First-principles data

We ran LAK on the neutral point defect V_Si (next to 4 Si) in ordered Sn0.125Si0.375Ge0.5 (P3m1) (32-atom cell, from the pure elements) (remark: doubtful: it includes the strain energy of another functional's geometry) and found that its formation energy is 2.9 eV.

When the point defect Zr_Li in LiGa3 (Pm-3m) (1 in 8) is calculated with PBEsol, the substitution energy E_sub is -1.1 eV.

When a nanosheet of ordered Sn0.5Ge0.5BiSbTe4 is calculated with HSE06, the calculated E_gap is 0.9 eV.

When a (100) slab of BVS4 (I-4) (5.1 Å film) is calculated with PBEsol, the electron affinity (EA) is 5.4 eV.

We ran PBE on a (10-10) slab of Ga5AlN6 (P31m) (9.6 Å film) and found that its surface energy is 1.6 J/m2.

We ran PBEsol on a vanadium dopant on a Ti site (site 1 of 2) in WTi3C4 (R-3m) (16.7% V) and found that its D(E) averaged from about 0.4 eV below to about 0.4 eV above EF is 0.340 states/eV per atom.

We ran PBEsol on CuNi3 (Pm-3m) (remark: doubtful) and found that its D(E) averaged from about 0.2 eV below to about 0.2 eV above EF is 1.181 states/eV per atom, its average band velocity magnitude at EF is 2.671 10⁵ m/s and its spin polarization P close to the Fermi level is -57.26 %.

When Al7SnTe2Se2S4 (P3m1) (close pair) is calculated with PBE+D3(BJ) (remark: doubtful), the pair interaction energy E_int (negative values indicate attraction) is 0.530 eV.

When a (010) slab of CeSi (Pnma) (3.8 Å film) is calculated with PBEsol, the calculated E_gap is 0.0 eV. In the lab, bulk CeSi (FeB type, Pnma) shows a band gap of 0 eV (a metal, no gap).

We ran B3LYP on the point defect As_Si in SrCaSi (Pnma) (25% As) and found that its calculated largest energy gap near the Fermi level is 0.961 eV and its calculated HOMO-LUMO gap is 0.000 eV.

When ordered Sn0.75Ge0.25Se (Pm-3m) is calculated with LDA (remark: doubtful: the cell and its end members may not have kept one structure), the mixing enthalpy with respect to Fm-3m SnSe and Fm-3m GeSe is 22.41 meV atom⁻¹.

When a sheet of In3GaSe3S (Cm) (2 layers) is calculated with LDA (remark: doubtful), the electron affinity (EA) is 4.9 eV.

We ran SCAN on a vanadium dopant on a Ti site (site 1 of 2) in ordered Hf0.25Zr0.25Ti0.5O2 (Cmm2) (25% V) and found that its calculated largest energy gap near the Fermi level is 0.733 eV and its calculated HOMO-LUMO gap is 0.728 eV.

When the point defect Al_Ge in ordered Ge0.125Si0.875 (R3) (1 in 4) is calculated with LDA, the D(E) averaged from about 0.4 eV below to about 0.4 eV above EF is 0.141 states/eV per atom.

When the point defect Sb_Si (next to 3 Ge, 2 Si and 5 Ti) in ordered TiGe0.75Si1.25 (C2) (20% Sb) is calculated with r2SCAN, the a-axis lattice constant is 4.975 Å, the unit cell dimension b is 8.573 Å, the lattice constant c is 8.744 Å, the average distance from the impurity site to the 10 nearest atoms is 2.799 Å and the relative change in volume per atom is 6.000 %.

When a (001) slab of NaBiO2 (C2/c) (9.6 Å film) is calculated with revPBE, the calculated E_gap is 1.9 eV.

We ran r2SCAN on La2YNbO7 (Ama2) (remark: doubtful: the cell and its end members may not have kept one structure) and found that its mixing enthalpy with respect to Cmcm La3NbO7 and Cmcm Y3NbO7 is -14.13 meV atom⁻¹.

When perovskite RbMnF3 is calculated with PBE (remark: not the ground state), the cell volume per atom is 16 Å^3/atom.

When a (11-20) slab of PbSnSSe (R3m) (8.4 Å film) is calculated with HSE06@PBE, the calculated E_gap is 1.4 eV.

We ran Stillinger-Weber (force field) on ordered Cd0.75Zn0.25Te0.5Se0.5 (Cmm2) and found that its incompressibility is 52 GPa.

We ran PET-OMat-S (machine-learned potential) on a (100) slab of RuIr2Si6 (I4/mmm) (5.9 Å film) and found that its surface energy is 1.3 J/m2.

When the point defect Zn_Li in double perovskite Na2LiAlH6 (1 in 4) is calculated with r2SCAN, the a-axis lattice constant is 7.330 Å and the average distance from the impurity site to the 6 nearest atoms is 1.888 Å.

When a sheet of CuAlI4 (C2/m) (3 layers) is calculated with PBE, the electron affinity (EA) is 3.9 eV.

When rock-salt LiBr (Fm-3m) is calculated with PBEsol, the cell volume per atom is 20 Å^3/atom. As measured, it has a volume of 20.81 Å³/atom (diffraction).

We ran PET-OMAD-S (machine-learned potential) on CrB-type YSi and found that its ΔEf is -0.9 eV/atom. As measured, YSi (Cmcm) has a formation enthalpy of -135 kJ/mol (298 K).

We ran AM05 on the neutral point defect V_F in RbBe2BO3F2 (R32) (36-atom cell) and found that its net μ_spin per cell is 1 μ_B and its maximum atom-resolved spin moment is 0.156 μ_B.

When the point defect Cu_Ru in B2 AlRu (Pm-3m) (1 in 16) is calculated with PET-OMat-S (machine-learned potential), the substitution energy E_sub is 0.0 eV.

We ran optB88-vdW on GaSc2InO6 (R3) and found that its cell volume per atom is 12 Å^3/atom.

When the point defect Ga_C in LiC (Immm) (1 in 16) is calculated with PBE+D3(BJ), the net μ_spin per cell is 1 μ_B and the maximum atom-resolved spin moment is 0.186 μ_B.

When a nanosheet of SnSSe (P3m1) (1 layer) is calculated with PBE+D3(BJ), the cleavage energy Ecl is 0.3 J/m2.

When the point defect Zn_Al in ordered In1.5Al0.5O3 (R3) (1 in 4) is calculated with PBEsol, the calculated largest energy gap near the Fermi level is 1.164 eV and the calculated HOMO-LUMO gap is 0.000 eV.

When the point defect Sn_In in Sc5InN6 (P-3m1) (1 in 4) is calculated with rev-vdW-DF2 (remark: doubtful: it includes the strain energy of another functional's geometry), the substitution energy E_sub is 0.5 eV.